We ran GGA-PBEsol on wurtzite ZnSe in P63mc, No. 186 (+3% biaxial (0001) strain at constant perpendicular cell length) (remark: doubtful) and found that its mean electronic relative permittivity is 7.489 and its long-wavelength refractive index (mean over directions) is 2.737. Measurements on unstrained ZnSe (F-43m) find a refractive index of 2.4 (mean value). Measurements on unstrained ZnSe (zincblende, F-43m) find an electronic permittivity of 6.2 (300 K). When orthorhombic VCu2InF7 in Imma, No. 74 is calculated with PBE+U, the lattice constant a is 7.990 Å, the lattice constant b is 10.95 Å and the lattice constant c is 7.196 Å. When tetragonal BiAgS2 in P4/mmm, No. 123 is calculated with RPBE, the computed band gap is 0.00 eV. When BiAgS2 (phase not stated) is measured, the band gap is 0.9 eV (reflectivity). When tetragonal ZnP4 in P41212, No. 92 (+2.4% [100] uniaxial strain) is calculated with GGA-PBEsol, the computed band gap is 0.66 eV. When fluorite CdF2 in Fm-3m, No. 225 (-3% [110] uniaxial strain) is calculated with GGA-PBEsol (remark: without LO-TO splitting), the top optical phonon is 311 cm⁻¹. In the lab, unstrained CdF2 (Fm-3m) shows a highest zone-centre phonon of 315 cm⁻¹ (300 K, Raman scattering). We ran rev-vdW-DF2 on hexagonal Mn2AsP2 in P63/mmc, No. 194 (ε_biax = +2.25% in the (11-20) plane) and found that its lattice constant a is 3.015 Å, its lattice constant c is 17.21 Å, its density is 6.163 g/cm³, its mean distance to the nearest neighbour is 2.304 Å, its shortest distance from As to its first shell of neighbours is 2.479 Å and its longest distance from As to its first shell of neighbours is 2.512 Å. We ran optB88-vdW on NbWS3Te in Pm (remark: doubtful: it includes the strain energy of another functional's geometry) and found that its energy of formation is -0.86 eV per atom. When tetragonal ordered Hf0.75Zr0.25O2 in P-4m2, No. 115 (+1% [100] uniaxial strain) is calculated with GGA-PBE (remark: doubtful: the differences between the cells may be largely numerical noise or rounding), the hole mass (harmonic mean over directions) is 1.248 m_e. When trigonal La2Au2GeIn in P3m1, No. 156 is calculated with GGA-PBE, the volume is 25.5 Å³ per atom. We ran PET-MAD-S 1.6 (machine-learned potential) on monoclinic ordered Sn0.375Si0.125Ge0.5 in Cm, No. 8 (-0.75% [010] uniaxial strain) and found that its volume is 27.1 Å³ per atom. We ran GGA-PBEsol on hexagonal ZnTe in P63mc, No. 186 (-0.75% [11-20] uniaxial strain) and found that its volume is 27.6 Å³ per atom. Measurements on unstrained ZnTe (F-43m) find a volume of 28.08 Å³/atom (diffraction). When RuNiSi4 in R-3m is calculated with GGA-PBE (remark: doubtful: it includes the strain energy of another functional's geometry), the energy of formation is -0.30 eV per atom.